Computed values

B2 TiRu; MACE-MPA-0 (machine-learned potential); bulk elastic modulus 232 GPa
TiNbGa₂As₂ [P4mm]; DFT-HSE06; bulk elastic modulus 126 GPa
FeSi [Pm3̄m]; DFT-PBEsol; bulk elastic modulus 261 GPa [lab value: bulk modulus = 225 GPa (powder, experimental equation of state to 67 GPa)]
NbVPd10 [C2/m]; PET-OMat-S (machine-learned potential); bulk elastic modulus 167 GPa
MoCo₅Pt₆ [Immm]; EAM (force field); bulk elastic modulus 235 GPa
Be₂Zn₅S₇ [R3m]; DFT-PBEsol; bulk elastic modulus 83 GPa
CaAg₂Al [P6₃/mmc]; PET-OMAD-S (machine-learned potential); bulk elastic modulus 57 GPa
Sc₂InS [R3̄m]; DFT-HSE06; bulk elastic modulus 82 GPa